First-principles data

crystal  experimental value  method  remark  average volume per atom [Å³ per atom]
B2 MnPd  volume = 15.63 Å³/atom (diffraction)  HSE03  not the ground state  15.7